Simulation summary

[PET-MAD-S 1.6+D3(BJ) (machine-learned potential)] Ga2In2S3Se in P3m1, trigonal, at 1.5 GPa (remark: without LO-TO splitting): top optical phonon = 339 cm-1
[MACE-MPA-0 (machine-learned potential)] KLaTi2O6 in Imm2: energy of formation = -3.2 eV/atom
[r²SCAN+SOC] Zr2AgAuZn2 in Amm2: density of states within about 0.4 eV of the Fermi level = 0.560 states/eV per atom
[PBEsol] CdN2Pb in I-42d, tetragonal (remark: without LO-TO splitting): top optical phonon = 532 cm-1
[r²SCAN] Fe4V in I4/mmm, tetragonal (remark: doubtful): theoretical band gap = 0.0 eV
[PET-OMat-S (machine-learned potential)] As4Ca3Cu2Mg2 in P-3m1, trigonal: lowest optical phonon at the zone centre (negative if imaginary) = 58.99 cm⁻¹, mean lattice thermal conductivity at 300 K = 3.500 W/(m K), lattice thermal conductivity across the c axis at 300 K = 4.139 W/(m K), lattice thermal conductivity along the c axis at 300 K = 2.222 W/(m K), mean lattice thermal conductivity at 300 K with a single isotope of each element = 3.528 W/(m K)
[r²SCAN+SOC] Ge3Si11 in R3m, rhombohedral, +2.4% uniaxial strain parallel to [1-100]: theoretical band gap = 0.6 eV
[PBEsol] Li2HgGeS2Te2 in C2 (remark: doubtful): hole mass (harmonic mean over directions) = 0.424 m_e
[PBEsol] wurtzite AlAs in P63mc: volume = 23 Å³/atom; vs experiment: AlAs (F-43m): volume 22.67 Å³/atom (diffraction)
[MS0] Al3Ru4W in P4/mmm, tetragonal: volume = 14 Å³/atom
[v2-sregTM] Ga2TaTi4V in I4/mmm, tetragonal: density of states within about 0.2 eV of the Fermi level = 1.153 states/eV per atom, spin polarisation near the Fermi level = -14.05 %, largest spin moment on one atom = 1.300 μB
[PBEsol] half-Heusler HfRhSb: lowest optical phonon at the zone centre (negative if imaginary) = 162.4 cm⁻¹, mean electronic relative permittivity = 15.88, long-wavelength refractive index (mean over directions) = 3.985, birefringence (extraordinary less ordinary index) = 0.000
[PBEsol] TaNb3CN in Cm: volume = 14 Å³/atom
[PBEsol+D3] ordered Mg0.5Zn0.5Se in R3m, rhombohedral, under biaxial strain of +1.5% in the (0001) plane: theoretical band gap = 1.4 eV
[LDA] BiAsSe in C2/m, at 1 GPa: volume = 26 Å³/atom
[r²SCAN] HfSe2 in Fddd, orthorhombic: volume = 26 Å³/atom